Compound & Space group & Case & experiment & Functional & Remark & Result \\
\hline
InGa3P2Sb2 & No. 156 & - & - & DFT (PBEsol) & without LO-TO splitting & top optical phonon 343 cm-1 \\
Mg2V2O7 & P-1 & -1% biaxial strain in the (010) plane & unstrained Mg2V2O7 (P-1): static permittivity 10.5 (polycrystal, microwave dielectric measurement) & DFT (PBEsol) & - & static permittivity 12.3 \\
PdCu2 & C2/m & - & - & SOGGA & - & density of states within about 0.2 eV of the Fermi level 0.356 states/eV per atom \\
tetragonal SrC2 & - & - & volume 19.09 Å³/atom (diffraction) & SevenNet-l3i5 (machine-learned potential) & - & volume 19.4 Å³/atom \\
BeZnS2 & No. 122 & - & - & DFT (r2SCAN) & - & mean electron mass 0.39 m_e \\
LaScAsTe & No. 160 & - & - & vdW-DF-C09 & - & volume 26.4 Å³/atom \\
L12 TiPd3 & - & -1.5% biaxial strain in the (111) plane & - & SevenNet-l3i5 (machine-learned potential) & - & energy relative to the unstrained cell 6.182 meV/atom; mean in-plane stress, positive in tension -4.534 GPa \\
PtRhSi & No. 216 & - & - & MACE-MPA-0 (machine-learned potential) & without LO-TO splitting & top optical phonon 324 cm-1 \\
HgZn4Se2Te3 & No. 160 & -2.4% uniaxial strain along [11-20] & - & Stillinger-Weber (force field) & without LO-TO splitting & top optical phonon 318 cm-1 \\
TlIn3F4 & No. 107 & - & - & RPA@r²SCAN & doubtful: the cell and its end members may not have kept one structure & energy of mixing from TlF and InF in the P4/nmm structure -13.35 meV/atom \\
Ta8Pd & I4/mmm & at 3 GPa & - & r²SCAN+SOC & - & density of states within about 0.2 eV of the Fermi level 0.722 states/eV per atom \\
Ag2GaBSSe3 & No. 1 & - & - & DFT (r2SCAN) & - & volume 21.0 Å³/atom \\
BaLa3Al8 & No. 156 & - & - & HSEsol & - & computed band gap 0.00 eV \\
TiZn2Si & No. 123 & - & - & HSEsol & - & computed band gap 0.00 eV \\
Ti2W & No. 63 & - & - & DFT (PBEsol) & - & density of states within about 0.2 eV of the Fermi level 1.317 states/eV per atom \\
Ga2MoWO8F2 & P-4m2 & +0.8% uniaxial strain along [100] & - & PET-OMat-S+D3(BJ) (machine-learned potential) & - & lowest optical phonon at the zone centre (negative if imaginary) 45.02 cm⁻¹ \\
RbBeCl3 & No. 36 & - & - & DFT (LDA) & - & computed band gap 4.82 eV \\
TiNbIn2 & No. 123 & - & - & r²SCAN+D3(BJ) & - & volume 18.8 Å³/atom \\
ε-TaN & No. 189 & +1.6% biaxial strain in the (0001) plane & unstrained TaN (P-62m): volume 11.34 Å³/atom (diffraction) & TM & - & volume 11.6 Å³/atom \\
Au6Ag & P4/mmm & - & - & hybrid DFT (HSE06) & - & bulk modulus 120 GPa \\
KBiO2 & C2/c & +2% biaxial strain in the (010) plane & unstrained KBiO2 (C2/c): volume 18.92 Å³/atom (diffraction) & DFT (r2SCAN) & - & volume 19.5 Å³/atom \\
Mg2NbZn3 & No. 123 & - & - & MACE-MPA-0 (machine-learned potential) & doubtful: it relaxed to a cell whose proportions differ from the given one's by over 8% & elastic constant C44 47.68 GPa; Poisson's ratio (Hill average) 0.304; longitudinal speed of sound in a polycrystal 4.493 km/s; transverse speed of sound in a polycrystal 2.384 km/s; elastic Debye temperature 308.9 K \\
Na2MgSiSe4 & No. 121 & - & - & vdW-DF2 & - & volume 25.5 Å³/atom \\
MnBeZn2O4 & I-42m & - & - & DFT (r2SCAN) & - & volume 10.6 Å³/atom \\
GeO2 & I41/amd & - & GeO2 (P42/mnm): volume 9.26 Å³/atom (diffraction) & DFT (r2SCAN) & - & volume 10.4 Å³/atom \\
CaMg2Sb2 & No. 164 & +0.5% uniaxial strain along [11-20] & - & SG4 & - & energy relative to the unstrained cell 0.136 meV/atom; uniaxial stress, positive in tension 0.329 GPa \\
RbTlS5 & No. 8 & - & - & DFT (r2SCAN) & - & volume 29.3 Å³/atom \\
Ca2BiBr & No. 166 & - & - & DFT (PBEsol) & - & lowest optical phonon at the zone centre (negative if imaginary) 44.75 cm⁻¹ \\
SnGe3 & No. 160 & -0.5% biaxial strain in the (0001) plane & - & GFN1-xTB (tight binding) & - & volume 26.0 Å³/atom \\
Sc2AgGa & P4/mmm & - & - & PET-OMAD-S (machine-learned potential) & - & energy of formation -0.49 eV/atom \\
Ti3Se2S4 & C2/m & - & - & BEEF-vdW & - & volume 21.9 Å³/atom \\
MgZnSi & F-43m & - & - & r²SCAN+rVV10 & - & energy of formation 0.00 eV/atom \\